## ZrAsBr in P3m1, 2D slab, number of layers: 1
HSEsol results
remark: doubtful
E_vac − E_CBM: 3.37 eV

## Sn2HfS6 in C2/m
PBE+D3(BJ) results
mean interlayer spacing ⟨d⟩: 5.820 angstrom

## AlGaS3(001) in C2/m, 20.6-Å-thick slab
HSE06@PBE results
ionisation energy: 7.20 eV

## TaHfTe4 in P-3m1, neutral Ta vacancy (V_{Ta}), 24 atoms per supercell, pure elements as reference
GGA-PBE results
remark: doubtful: it includes the strain energy of another functional's geometry
formation energy E_f: 1.47 eV

## rutile SnO2
SevenNet-0 (machine-learned potential) results
V/N: 12.6 Å³/atom
experiment: volume 11.91 Å³/atom (diffraction)

## Ag3Ca3AsP2 in P3
GGA-PBEsol results
a-axis lattice constant: 6.993 angstrom
c-axis length: 4.180 angstrom

## NbTaSc2O8 in Cm
DFT-LDA results
remark: doubtful: it includes the strain energy of another functional's geometry
alloy formation enthalpy from the Cmc21 parent compounds ScTaO4 and ScNbO4: 1.236 meV per atom

## LiO4I in I41/a, sheet, 2 layers
PBE+D3(BJ) results
energy of cleavage: 0.38 J m-2

## rhombohedral GeTe(11-20), 10.6-Å-thick slab
DFT-LDA results
surface energy γ: 0.48 J m-2

## NiPt2Co in Cmmm
EAM (force field) results
bulk modulus B_0: 224 GPa

## beta-Y2Si2O7 in C2/m
PBE0@PBE results
calculated largest spacing between adjacent energy levels near the Fermi level: 7.482 eV
calculated HOMO-LUMO gap: 7.482 eV

## Ti3Se4 in P63/m, (0001) surface, 3.6 Å film
GGA-PBE results
density of states within about 0.2 eV of the Fermi energy: 0.871 states/eV per atom

## GeSi2N4 in Imma, O substituting for N (next to 1 Ge and 3 Si), 1 in 16
DFT-LDA results
remark: doubtful: it includes the strain energy of another functional's geometry
ΔE_sub: -0.88 eV

## Sn in P63/mmc
r²SCAN results
a-axis lattice constant: 4.637 angstrom
c-axis length: 15.20 angstrom

## B1 LiCl(110), 5.4-Å-thick slab
r²SCAN results
ionisation energy: 6.66 eV

## Si3H, sheet, with Cl for the outermost H
PBE0@PBE results
calculated smallest valence-to-conduction band gap at the same k-point: 2.904 eV